DFT results

According to M06-SX, CuInSi2O6 in R3, no. 146 (+1% (0001) biaxial strain) has a theoretical lowest direct band-gap energy E_dir of 3.145 eV. At the HSE level, ordered In0.8Ga0.2P0.8As0.2 in I-4m2, no. 119 shows a theoretical lowest direct band-gap energy E_dir of 1.351 eV. According to GW (G₀W₀@r2SCAN), S in Pnnm (-3% biaxial strain in the (001) plane) has a theoretical lowest direct band-gap energy E_dir of 3.589 eV. According to HSE, ordered Sr2Sn0.75Ge0.25P2 in P1, no. 1 has a theoretical lowest direct band-gap energy E_dir of 1.138 eV. As measured, Ag2ZnSiS4 (Pc) at ambient pressure has an optical gap of 3.28 eV (at an unstated temperature, by diffuse reflectance spectroscopy). According to HSE, Ag2ZnSiS4 in Pc (at 3 GPa) has a theoretical lowest direct band-gap energy E_dir of 3.211 eV and a reciprocal of the direction-averaged inverse hole effective mass of 0.814 m_0. According to HSE, ordered Sn0.2Ge0.8S0.6Te0.4 in R3m, no. 160 (under biaxial strain of +2.4% in the (0001) plane, other dimensions fixed) has a theoretical lowest direct band-gap energy E_dir of 1.045 eV. At the r2SCAN+D3(BJ) level, CH8AsN3O4 in P21/c (at 2 GPa) shows a theoretical lowest direct band-gap energy E_dir of 4.667 eV. At the HSE level, SrCu3InSe4 in Ama2, no. 40 (cell parameters taken from SrCu3InS4) shows a theoretical lowest direct band-gap energy E_dir of 2.051 eV.